MnRhPdSb (space group F-43m) was studied in DFT (r2SCAN), where its G equals 25 GPa and its Young's modulus equals 72 GPa.

Within DFT (r2SCAN), SrRhZn2 (space group R-3m) is found to have a formation energy per atom of -0.4 eV per atom.

La3ZnBr3 (space group Pm-3m) was studied in DFT (r2SCAN), where its formation energy per atom equals -1.5 eV per atom.

Within r2SCAN+rVV10, La2CuMnO6 (space group P-1) is found to have a formation energy per atom of -2.8 eV per atom.

Within DFT (PBE), NdFe4P12 (space group Im-3) (remark: 4f moments left out) is found to have a magnetic moment of 0.0 μB per atom. Measurements on it find a saturation moment per atom of 0.101 μB (filled skutterudite, single crystal, 1.4 K, at 5 T, magnetization).

Within DFT (r2SCAN), MnIrSi (space group Pnma) is found to have an energy of the FM state above the lowest magnetic order (collinear or noncollinear) of 24 meV per magnetic atom.

Within DFT (r2SCAN), Ba2CaMgSn2 (space group P-4m2) is found to have a formation energy per atom of -0.8 eV per atom.

FeMoCl6 (space group Cc) (transition: Curie) was studied in r2SCAN linear response, where its paramagnetic Curie temperature θp from linear-response theory equals -348 K, its linear-response magnon bandwidth W equals 72 meV and its spin-wave stiffness D from linear response equals 271 meV Å².

Within a learned potential, on a structure that the potential relaxed and DFT didn't, CuGaF6 (space group P-31c) is found to have a MLIP-relaxed volume (no DFT relaxation) of 10.54 Å³/atom, a MLFF formation energy E_form of the MLFF-optimised structure without DFT re-optimisation of -2.130 eV per atom and an energy relative to competing phases from a machine-learning potential, on a geometry optimized with the potential but not with DFT of 25 meV/atom.

Cs4Si5 (space group Cm) (no spin) was studied in DFT (r2SCAN), where its calculated lowest direct bandgap equals 0.99 eV.

ScNi4In (space group F-43m) was studied in DFT (r2SCAN), where its mean atomic volume equals 13 Å³/atom.

Within r2SCAN+U, LiBaMnO3 (space group C2/m) is found to have a mean atomic volume of 13 Å³/atom.

Within DFT (r2SCAN), ThFe2Si2 (space group I4/mmm) is found to have a formation energy per atom of -0.5 eV per atom.

U5Ge3 (space group P63/mcm) was studied in DFT (PBE), where its mean atomic volume equals 22 Å³/atom. Experimentally, it has a volume of 23.05 Å³/atom (diffraction).

Within DFT (PBE), FeSi-type OsSi (space group P213) is found to have a density of 13.20 g/cm³, a formation energy ΔEcp relative to the most competing phases of 15 meV/atom and a cohesive energy per atom of 6.83 eV per atom. In the lab, it shows a density of 13.704 g/cm³ (X-ray).

Within DFT (PBE), RbCuS (space group Cmcm) is found to have a formation energy per atom of -0.8 eV per atom.